First-principles data

FeSi-type OsSi (P213) by HSE06@PBE → computed direct gap E_g,dir 1.118 eV [expt.: band gap = 0.34 eV (cubic FeSi type, 300 K)]
AlB2-type titanium diboride, -3% biaxial strain in the (11-20) plane by r2SCAN meta-GGA → average DOS within approximately ±0.2 eV of the Fermi level 0.111 states/eV per atom, strain energy 34.20 meV/atom, average in-plane stress (tensile positive) -22.33 GPa
MnBi2Te4 (R-3m) by rev-vdW-DF2 → electron effective mass m* 0.83 m0
LaLuAl2O6 (R32) by DFT (PBE) (remark: doubtful) → average Lu-site bond length (3 nearest neighbors) 2.239 angstrom
RuCo3PdSi10 (Cm), at 12 GPa by PET-OMAD-S (machine-learned potential) → average volume per atom 12.6 Å³/atom
NaNi4Sb12 (Im-3) by PET-OMat-S (machine-learned potential) → isotropic shear modulus μ (Hill approximation) 29.55 GPa, Hill-averaged Young's modulus 78.34 GPa, elastic stiffness coefficient c11 131.1 GPa, elastic stiffness coefficient c12 46.60 GPa, elastic stiffness coefficient c44 23.19 GPa, isotropic Poisson ratio (VRH) 0.325
Li4CuMnO4 (P2/m) by DFT (PBE) → average DOS within approximately ±0.2 eV of the Fermi level 0.300 states/eV per atom, electron spin polarization in an energy window around E_F -99.64 %, maximum local spin moment 3.096 μB
germanium telluride, nanosheet by DFT (PBEsol) → unit cell dimension a 4.168 angstrom, cell parameter along the b axis 4.215 angstrom, ⟨d_NN⟩ 2.696 angstrom, vertical height h between the lowest and highest atoms 3.037 angstrom, shortest Te–neighbor distance in the first coordination shell 2.696 angstrom, longest Te bond length in the first coordination shell 3.102 angstrom
YIn2N3 (P-3m1) by PET-MAD-S 1.6 (machine-learned potential) → lowest optical-branch frequency at the BZ center (negative for an imaginary mode) 104.0 cm⁻¹
Ir3Ge7 (Im-3m), +0.5% uniaxial strain along [001] by r2SCAN meta-GGA → average volume per atom 16.6 Å³/atom
cesium lead iodide dibromide (P4/mmm) by PBE+D3 → average volume per atom 44.7 Å³/atom
MgSbSe3 (R-3) by PET-OMAD-S+D3(BJ) (machine-learned potential) → B_0 37 GPa
Fe5Co2Ni3 (P2/m), -2% uniaxial strain along [010] by DFT (PBE) → average DOS within approximately ±0.2 eV of the Fermi level 0.965 states/eV per atom, electron spin polarization in an energy window around E_F -33.41 %, maximum local spin moment 2.491 μB
cubic potassium cadmium fluoride, at 3 GPa by GW (G0W0@PBE) → computed energy gap 6.11 eV
Hf3Nb4 (Fmm2), -1% uniaxial strain along [010] by PET-OMat-S (machine-learned potential) → average volume per atom 19.9 Å³/atom
Ba3BPO3 (P63/mmc), +1% biaxial strain in the (0001) plane by DFT-LDA → direction-averaged optical dielectric constant 5.304, static refractive index n(0) averaged over directions 2.303
Mg3SnZr2O9 (Cmmm), at 12 GPa by r2SCAN meta-GGA → electron effective mass m* 0.38 m0
BaSnS3 (P3m1) by r2SCAN meta-GGA (remark: doubtful) → average DOS within approximately ±0.2 eV of the Fermi level 0.214 states/eV per atom
zinc oxide (P42/mnm), +1% uniaxial strain along [001] by RPBE (remark: without LO-TO splitting) → highest phonon wavenumber at q = 0 (without LO–TO splitting) 545 cm⁻¹ [expt.: unstrained ZnO (P63mc): highest zone-centre phonon = 551.7 cm⁻¹ (single crystal, 10 K, inelastic neutron scattering)]
Mg3P (Pm-3m) by r2SCAN meta-GGA → calculated density 2.316 g/cm3, ⟨d_NN⟩ 2.975 angstrom, unit cell dimension a 4.208 angstrom, average P-site bond length (12 nearest neighbors) 2.975 angstrom
Na2PtCl6 (Fm-3m) by GW (G0W0@PBE) → computed energy gap 3.76 eV
Sb2SSeI2 (Pmn21) by SevenNet-0+D3(BJ) (machine-learned potential) → isotropic shear modulus μ (Hill approximation) 7.88 GPa, Hill-averaged Young's modulus 20.99 GPa, isotropic Poisson ratio (VRH) 0.331
ordered Mg0.5Zn0.5Se (R-3m), at 1 GPa by HSE06@PBE → computed energy gap 1.11 eV
M'-yttrium tantalate, started as Pc by DFT (PBE) → relative total energy (P2/c phase taken as zero) 0.00 meV/atom
FeAlO3 (R-3) by r2SCAN meta-GGA → maximum local spin moment 4.130 μB
YSc2InN4 (I4/mmm), +2.25% shear strain between [110] and [001] by r²SCAN+rVV10 → strain energy 2.711 meV/atom, stress in shear 3.067 GPa
molybdenum diselenide, nanosheet, +3% biaxial strain in its plane by HSE06 hybrid DFT → computed energy gap 0.00 eV
ordered Ba0.5Ca0.5TiO3 (P4/mmm), +1.5% biaxial strain in the (001) plane by DFT (PBEsol) → unit cell dimension a 3.977 angstrom, unit-cell edge length c 7.748 angstrom, calculated density 5.003 g/cm3, ⟨d_NN⟩ 2.110 angstrom, shortest Ba–neighbor distance in the first coordination shell 2.812 angstrom, longest Ba bond length in the first coordination shell 2.852 angstrom
lead(II) oxide, nanosheet, +2.4% uniaxial strain in its plane, at right angles to a shortest lattice vector, other dimensions held by r2SCAN meta-GGA → hole effective mass (harmonic mean over directions) 2.471 m0, strain energy 0.754 meV/atom, uniaxial stress (tension positive) 0.470 N/m
LaGaO3 (Pm-3m) by HSE06@PBE → computed direct gap E_g,dir 5.325 eV [expt.: LaGaO3 (Pnma): band gap = 4.4 eV]
ordered Hf0.5Ti0.5I4 (C2) by DFT-LDA (remark: doubtful: it includes the strain energy of another functional's geometry) → heat of formation -1.22 eV atom⁻¹
zinc-blende GaAs (F-43m) by MS2 → hole effective mass (harmonic mean over directions) 0.112 m0 [expt.: hole mass = 0.45 m_e (300 K)]